{"compound": "tetragonal GeO2", "system": "-1% biaxial strain parallel to (100)", "method": "DFT-PBEsol", "theoretical E_gap [eV]": 1.76, "measured": "unstrained GeO2 (rutile, P42/mnm): band gap 4.6 eV (single crystal, spectroscopic ellipsometry)"}
{"compound": "trigonal GeMgN2", "space_group": "P3m1", "system": "+1.6% [0001] uniaxial strain", "method": "DFT-PBE", "a [Å]": 3.236, "c-axis length [Å]": 5.504, "mass per unit volume [g/cm3]": 4.157, "average nearest-neighbor distance [Å]": 1.902, "mean ε_trans [%]": -0.274, "measured": "unstrained GeMgN2 (Pna21): density 4.41 g/cm³ (X-ray density, X-ray powder diffraction)"}